First-principles data

Compound  Symmetry  Case  expt.  Functional  Remark  Result
C₂Hf₂TaV  Cm  -  -  PET-OMAD-S (machine-learned potential)  -  average volume per atom 14.0 A^3/atom
SnGeSe2  P21/m  -  -  rev-vdW-DF2  -  lattice constant a 4.425 angstrom; unit-cell parameter b 4.049 angstrom; c 11.43 angstrom; density ρ 5.665 g/cm³; average nearest-neighbor distance 2.653 angstrom; cell angle beta (conventional cell) 90.77 deg
Hf3ZrO8  P-42m  -2% uniaxial strain along [001]  -  r2SCAN  without LO-TO splitting  highest-frequency Γ mode without LO–TO splitting 727 cm⁻¹
2H-Au  -  +1% (112̄0) biaxial strain, out-of-plane dimension fixed  -  PBE  -  lowest optical phonon frequency at Γ (imaginary shown as negative) 32.50 cm⁻¹
Cs4ZrSnI12  R-3m  +2.25% biaxial strain in the (11-20) plane  -  rev-vdW-DF2  -  effective mass of electrons 0.48 m₀
CV₂  Fd3̄m  -  CV2 (β, hexagonal, P63/mmc): formation enthalpy = -147.4 kJ/mol (298 K)  PBEsol  -  heat of formation -0.43 eV/atom
w-BN  P6₃mc  -  BN (hexagonal, P63/mmc): band gap = 6.4 eV (approximate)  HSE06  -  theoretical E_g 6.58 eV
YAl3InN5  Imm2  -  -  PBEsol  -  average volume per atom 10.4 A^3/atom
CoF₃K  P4/mmm  P = 1.5 GPa  CoF3K (P4/mmm) at ambient pressure: ordered moment = 3.33 μB (powder, for Co, neutron diffraction)  r2SCAN  doubtful: the run may have ended in a false, metastable or unconverged electronic or spin state  density of states within about 0.4 eV of the Fermi energy 0.692 states/eV per atom; maximum spin magnetic moment on a single atom 2.729 Bohr magnetons
IK  P6₃/mmc  P = 1 GPa  IK (Fm-3m) at ambient pressure: band gap = 6.3 eV (direct)  PBE0  -  theoretical smallest valence-to-conduction band gap at the same k-point 5.582 eV
AgCl₂Li  P4/mmm  -  -  PBE  -  elastic stiffness c33 52.27 GPa; elastic stiffness c44 10.97 GPa; Poisson's ratio ν_H in the Hill approximation 0.360; polycrystalline longitudinal sound velocity 3.720 km s⁻¹; speed of sound (shear waves, polycrystal) 1.738 km s⁻¹; Debye temperature (elastic) 212.2 K
B2 NiAl  Pm-3m  -1.6% biaxial strain in the (111) plane  -  PBE  -  lowest optical phonon frequency at Γ (imaginary shown as negative) 287.2 cm⁻¹
BiCo₄In  P6̄m2  -  -  PBEsol  -  average volume per atom 14.0 A^3/atom
Al₄AsPSe₃  P6̄m2  -  -  MACE-MPA-0 (machine-learned potential)  -  heat of formation -0.23 eV/atom
GePt₄V  P6̄m2  (0001) plane strained biaxially by -1.2%  -  PBEsol  -  net magnetization 0.22 Bohr magnetons per atom
Pb2ZrTiO6  I4mm  +2% biaxial strain in the (100) plane  -  HSEsol  -  theoretical E_g 3.13 eV
CN₂Ti₃  P3̄m1  (0001) plane strained biaxially by -0.8%  -  PBE  -  density of states within about 0.2 eV of the Fermi energy 0.384 states/eV per atom; E(ε) − E(0) 2.353 meV per atom; average in-plane normal stress (+ tensile, − compressive) -4.629 GPa
ordered Ta₀.₅Nb₀.₅C  P6̄m2  -  -  PBEsol  -  density of states within about 0.2 eV of the Fermi energy 0.449 states/eV per atom; average Fermi velocity 5.902 10⁵ m/s; unscreened plasma energy averaged over polarisation directions 6.364 eV; ħω_p,ab 5.606 eV; bare c-axis plasma frequency ω_p,c 7.660 eV; direction-averaged ρλ 8.457 10⁻¹⁶ Ω m²
GeTe₄Zr  Cmc2₁  [100]–[001] shear strain: +0.75%  -  r2SCAN+D3(BJ)  -  E(ε) − E(0) 0.114 meV per atom; shear stress σ_s 0.165 GPa
Co₂PdPt  P4mm  -  -  PBE  -  density of states within about 0.4 eV of the Fermi energy 1.215 states/eV per atom; spin polarisation of the electronic states near the Fermi level -67.94 %; maximum spin magnetic moment on a single atom 1.962 Bohr magnetons
cubic spinel CdIn₂O₄  -  -  -  PET-OMat-S (machine-learned potential)  without LO-TO splitting  highest-frequency Γ mode without LO–TO splitting 563 cm⁻¹
AsGa  P6₃/mmc  -  AsGa (F-43m): formation enthalpy = -71 kJ/mol (298 K)  PBE+D3(BJ)  -  heat of formation -0.02 eV/atom
HgZnSSe  Pmm2  -  -  r2SCAN  -  average volume per atom 24.2 A^3/atom
BiCuNi₃Sn₂  Cm  -  -  LDA  -  theoretical E_g 0.00 eV